Zintl phase sodium thallide, +3% biaxial strain in the (110) plane | PBE+D4 | volume 28.5 Å³ per atom [lab value: unstrained NaTl (Fd-3m): volume = 25.97 Å³/atom (diffraction)]
Ga10Co3Sc2 (P4/mbm) | PBE | theoretical gap between filled and empty bands at the mesh's k-points, which can be wider than the band gap (0 if under 0.1 eV) 0.00 eV
Ga8PAs7 (Cm), +1.8% shear strain between [001] and [010] | PBE (remark: doubtful: the gap is so narrow that the bands may be inverted) | mean electron effective mass 0.02 electron masses
Zn2STe (R3m), +2.25% uniaxial strain along [0001], other dimensions held | PBE | energy relative to the unstrained cell 3.435 meV/atom | uniaxial stress, positive in tension 2.273 GPa
Mo4S5Se3 (Cm), -1.2% biaxial strain in the (100) plane | GFN1-xTB (tight binding) (remark: doubtful: it relaxed to a cell whose proportions differ from the given one's by over 8%) | hole mass (harmonic mean over directions) 1.251 m_e | energy relative to the unstrained cell 2.944 meV/atom | mean in-plane stress, positive in tension -2.148 GPa
Zr5HfN6 (P2/m) | PBEsol | volume 11.7 Å³ per atom
Cd7SSe2Te4 (Cm), -1.6% biaxial strain in the (001) plane | Stillinger-Weber (force field) | energy relative to the unstrained cell 3.886 meV/atom | mean in-plane stress, positive in tension -1.268 GPa
IrTiO4 (P21/c) | PBE | density of states within about 0.4 eV of the Fermi level 0.388 states/eV per atom
Al3P2As (Imm2), +1.6% biaxial strain in the (001) plane | PBE | theoretical band gap 1.41 eV
C15 Zn2Zr, at 4 GPa | r2SCAN | density of states within about 0.2 eV of the Fermi level 1.222 states/eV per atom | melting point 1570 K [lab value: Zn2Zr (Fd-3m) at ambient pressure: melting point = 1453 K (quoted from phase-diagram compilations)]
WTaN2 (Pmm2), +2% biaxial strain in the (010) plane | PET-OMat-S (machine-learned potential) | volume 11.0 Å³ per atom
ZrHfSrBaO6 (Pmmm), +1% uniaxial strain along [001], other dimensions held | LDA | mean electron effective mass 0.47 electron masses
cuprite dicopper oxide, -1.2% biaxial strain in the (110) plane | rigid-ion Morse (force field) | energy relative to the unstrained cell 0.799 meV/atom | mean in-plane stress, positive in tension -0.801 GPa
VZrS4 (P-6m2), -1% biaxial strain in the (0001) plane | PBE+D3(BJ) | lattice constant a 3.323 Å | lattice constant c 11.76 Å | density 3.992 g/cm³ | mean distance to the nearest neighbour 2.457 Å | shortest distance from Zr to its first shell of neighbours 2.520 Å | longest distance from Zr to its first shell of neighbours 2.520 Å
Li3Bi (trilithium bismuthide) (P63/mmc), -0.8% uniaxial strain along [0001] | PET-OMat-S (machine-learned potential) | volume 21.1 Å³ per atom
PbBaGe2O6 (P4/mmm) | PBE | density 7.954 g/cm³ | mean distance to the nearest neighbour 2.123 Å | lattice constant a 3.943 Å | lattice constant c 7.865 Å | mean distance from the Ge site to its 6 nearest neighbours 1.970 Å